Simulation summary

Q: What does DFT-PBE give for GaAlBi2 [No. 156]?
A: The density of states within about 0.2 eV of the Fermi energy is 0.035 states/eV per atom.

Task: estimate the DFT-PBEsol result for AuGaSTe [No. 69] (lattice parameters set to InGaSTe values).
Answer: density of states within about 0.2 eV of the Fermi energy 1.024 states/eV per atom

Task: estimate the WC result for WMo [Cmme] (+2% biaxial strain in the (010) plane).
Answer: density of states within about 0.2 eV of the Fermi energy 0.581 states/eV per atom and mean Fermi velocity ⟨vF⟩ 6.992 10⁵ m/s

Q: What does DFT-PBEsol give for Au7Zn [P2/m] (+1.5% uniaxial strain along [010])?
A: The density of states within about 0.2 eV of the Fermi energy is 0.300 states/eV per atom, the E_strained − E_unstrained is 1.055 meV atom⁻¹ and the applied uniaxial stress (σ > 0 for tension) is 0.965 GPa.

Q: What does DFT-PBEsol give for VNbC2 [P4/mmm]?
A: The density of states within about 0.2 eV of the Fermi energy is 0.520 states/eV per atom, the mean Fermi velocity ⟨vF⟩ is 5.038 10⁵ m/s, the polycrystalline shear modulus in the Voigt-Reuss-Hill approximation is 217.6 GPa, the Young's modulus (Voigt–Reuss–Hill average) is 532.0 GPa, the elastic stiffness constant C11 is 595.5 GPa and the elastic stiffness constant C12 is 233.8 GPa.

Q: What does DFT-PBEsol give for Ti4MoCAs4 [No. 156]?
A: The density of states within about 0.2 eV of the Fermi energy is 0.940 states/eV per atom, the electron spin polarization in an energy window around EF is -2.95 % and the largest on-site spin moment is 0.330 μB.

In the lab, Co0.5Pd0.5 (alloy, Fm-3m) shows an ordered moment of 1.97 μB (for Co, magnetic diffuse neutron scattering).
Task: estimate the LAK result for CoPd [No. 164].
Answer: density of states within about 0.2 eV of the Fermi energy 0.704 states/eV per atom, mean Fermi velocity ⟨vF⟩ 4.216 10⁵ m/s, electron spin polarization in an energy window around EF -66.23 % and largest on-site spin moment 2.115 μB

Q: What does DFT-PBEsol give for Cd3PBi [No. 67] (at p = 2 GPa) (remark: doubtful)?
A: The density of states within about 0.2 eV of the Fermi energy is 0.324 states/eV per atom.

Q: What does DFT-PBE give for NbTaC2 [No. 123]?
A: The density of states within about 0.2 eV of the Fermi energy is 0.335 states/eV per atom and the mean Fermi velocity ⟨vF⟩ is 8.666 10⁵ m/s.

Q: What does DFT-PBEsol give for HfPt [No. 221] (lattice parameters set to HfRu values)?
A: The density of states within about 0.2 eV of the Fermi energy is 0.772 states/eV per atom, the mean Fermi velocity ⟨vF⟩ is 6.537 10⁵ m/s, the polycrystalline shear modulus in the Voigt-Reuss-Hill approximation is 36.57 GPa, the Young's modulus (Voigt–Reuss–Hill average) is 105.0 GPa, the elastic stiffness constant C11 is 290.8 GPa and the elastic stiffness constant C12 is 266.6 GPa.

Task: estimate the AM05 result for hexagonal MoP (biaxially strained by +2.4% in the (0001) plane).
Answer: density of states within about 0.2 eV of the Fermi energy 0.454 states/eV per atom and mean Fermi velocity ⟨vF⟩ 5.556 10⁵ m/s

Task: estimate the DFT-PBE result for NiCuAl2 [No. 10] (biaxially strained by +1% in the (001) plane).
Answer: density of states within about 0.2 eV of the Fermi energy 0.368 states/eV per atom and mean Fermi velocity ⟨vF⟩ 6.614 10⁵ m/s